crystal & space group & system & observed & functional & remark & result \\
\hline
In$_{3}$GaSe$_{4}$ & P3m1 & - & - & DFT-LDA & - & incompressibility 29 GPa \\
Ba$_{2}$RuNbO$_{6}$ & P4/mmm & - & - & DFT-LDA & doubtful: it includes the strain energy of another functional's geometry & enthalpy of formation -2.8 eV atom⁻¹ \\
K$_{2}$MoCl$_{3}$Br$_{3}$ & R3m & -0.75% uniaxial strain along [0001] & - & PET-OMat-S (machine-learned potential) & - & volume 31 Å³/atom \\
Na3SbS4 & I-43m & at 0.5 GPa & - & DFT (PBE) & doubtful & electron effective mass m* 0.81 m_0 \\
Sc$_{2}$Ga$_{2}$Al$_{3}$N$_{7}$ & Cm & - & - & PW91 & doubtful: it includes the strain energy of another functional's geometry & enthalpy of formation -1.2 eV atom⁻¹ \\
RbSO2F & P2_1/m, no. 11 & +2% biaxial strain in (001), no Poisson relaxation & - & HSE06@PBE & - & calculated band-gap energy 5.8 eV \\
chalcopyrite CdSiAs2 & I-42d & - & band gap = 1.55 eV (chalcopyrite, at Γ) & HSEsol & - & calculated band-gap energy 1.4 eV \\
MgCdSTe & P3m1 & +3% biaxial strain in the (0001) plane & - & DFT (PBE) & - & min. optical phonon freq. at Γ (imag. as negative) 41.47 cm⁻¹ \\
Ga$_{5}$InN$_{6}$ & P2/m & - & - & DFT (PBE) & doubtful: the gap is so narrow that the bands may be crossed or inverted & calculated band-gap energy 0.1 eV \\
CuTlF$_{4}$ & R-3m & - & - & DFT (PBEsol) & - & volume 13 Å³/atom \\
Al$_{4}$PAs$_{3}$ & Pmm2 & +1% biaxial strain in the (001) plane & - & DFT (PBEsol) & - & longest As bond length in the first coordination shell 2.474 Å; (001) out-of-plane strain -1.033 % \\
GeBi2Sb2Te7 & P-3m1 & - & - & rev-vdW-DF2 & doubtful: the gap is so narrow that the bands may be inverted & electron effective mass m* 0.10 m_0 \\
In$_{2}$GaAlO$_{6}$ & P-6m2 & +1% biaxial strain in the (0001) plane & - & HSE06 hybrid DFT & - & calculated band-gap energy 3.1 eV \\
TiPtSi$_{2}$ & P4/mmm & on the lattice of TiNiSi2 & - & MACE-MPA-0 (machine-learned potential) & - & Voigt–Reuss–Hill shear modulus 75.58 GPa; VRH Young's modulus 212.6 GPa; single-crystal elastic constant C11 429.4 GPa; single-crystal elastic constant C12 365.8 GPa; single-crystal elastic constant C13 335.4 GPa; single-crystal elastic constant C33 471.1 GPa \\
anatase-type SnO$_{2}$ & I4$_{1}$/amd & - & SnO2 (P42/mnm): volume = 11.91 Å³/atom (diffraction) & MACE-MPA-0+D3(BJ) (machine-learned potential) & - & volume 14 Å³/atom \\
LaFeAl$_{2}$O$_{6}$ & I-42m & - & - & PET-OMat-S (machine-learned potential) & not the ground state & volume 10 Å³/atom \\
MoReSe4 & - & sheet, -1% biaxial strain in its plane & - & r2SCAN meta-GGA & - & average DOS within approximately ±0.2 eV of the Fermi level 0.367 states/eV per atom \\
ZrBeSi & P6$_{3}$/mmc & -2% biaxial strain in the (11-20) plane & - & DFT (PBEsol) & - & (11-20) out-of-plane strain 0.867 % \\
B2 CsCl & - & - & band gap = 8.3 eV (CsCl type, mostly low-temperature values) & GW (G₀W₀@PBE) & - & calculated band-gap energy 7.9 eV \\
PdNi & P-6m2 & - & - & EAM (force field) & - & incompressibility 152 GPa \\
CoCu$_{2}$Ni & Cm & on the lattice of CoPt2Ni & - & DFT (PBE) & - & average DOS within approximately ±0.2 eV of the Fermi level 1.085 states/eV per atom; average Fermi velocity 2.357 10⁵ m/s; DOS spin polarization near E$_{F}$ -64.10 %; largest single-site spin moment (m$_{max}$) 1.777 Bohr magnetons \\
fluorite TiO$_{2}$ & - & - & - & r2SCAN meta-GGA & doubtful: it includes the strain energy of another functional's geometry & ΔE vs. anatase 276.1 meV/atom \\
orthorhombic tridymite (SiO$_{2}$) & C222$_{1}$ & -1% biaxial strain in the (001) plane & unstrained SiO2 (C2221): volume = 15.08 Å³/atom (diffraction) & Vashishta (force field) & - & volume 14 Å³/atom \\
cubic InP & F-43m & +2.4% shear strain between [110] and [001] & unstrained InP (F-43m): band gap = 1.35 eV (300 K) & DFT-LDA & - & calculated smallest direct gap 0.372 eV \\